Calculated properties

| Crystal | Symmetry | Case | lab value | Theory | Cell volume per atom [Å³ per atom] |
|---|---|---|---|---|---|
| C15 TiCo$_{2}$ | #227 | +1.5% strain applied along the [001] axis | unstrained TiCo2 (Fd-3m): volume 12.55 Å³/atom (diffraction) | PBEsol | 11.8 |